Calculated properties

When KBe2BO3F2 (R32) is measured, the refractive index is 1.492 (at 400 nm, in the basal plane).
Task: estimate the HSE06+BSE result for KBe$_2$BO$_3$F$_2$ (space group #155).
Answer: binding energy of the lowest direct exciton 1.360 eV and refractive index at 589 nm with excitons 1.552

Q: What does DFT (r2SCAN) give for CsIF6 (space group R-3) (-1% biaxial strain in the (10-10) plane) (remark: without LO-TO splitting)?
A: The highest zone-center phonon frequency is 566 cm-1.

Q: What does DFT-PBEsol give for RuIn$_3$ (space group #136) (+1% biaxial strain in the (110) plane)?
A: The volume is 22.3 Å³/atom.

Task: estimate the DFT (r2SCAN) result for beta-BiNbO$_4$.
Answer: formation energy -2.30 eV/atom

In the lab, unstrained CdTe (F-43m) shows a band gap of 1.5 eV (bulk).
Q: What does LDA (VWN) give for CdTe (+0.8% uniaxial strain along [110])?
A: The calculated band gap is 0.37 eV.

Q: What does DFT-PBEsol give for MnPtNi$_4$ (space group #65) (+0.75% uniaxial strain along [100])?
A: The lowest optical phonon at the zone centre (negative if imaginary) is 142.1 cm⁻¹.

Task: estimate the DFT (r2SCAN) result for Pt<sub>2</sub>RuIrO<sub>8</sub> (space group Immm, orthorhombic).
Answer: formation energy -0.84 eV/atom

Q: What does DFT-PBEsol give for Ba$_2$TeSe$_2$S (space group #1)?
A: The bulk modulus is 34 GPa.

Q: What does hybrid DFT (HSE06) give for Mg$_3$Zn$_2$S$_3$Se$_2$ (space group #160)?
A: The mean electron effective mass is 0.19 m_e.

Task: estimate the LDA (VWN) result for NbCr$_2$C$_2$N (space group #38).
Answer: density of states within about 0.4 eV of the Fermi level 0.392 states/eV per atom

Q: What does DFT-PBEsol give for MgZnO2 (space group P3m1) (+3% uniaxial strain along [0001])?
A: The energy relative to the unstrained cell is 3.606 meV/atom and the uniaxial stress, positive in tension is 3.770 GPa.

Task: estimate the PET-OMAD-S (machine-learned potential) result for Cd$_3$HgS$_2$Se$_2$ (space group #25).
Answer: bulk modulus 55 GPa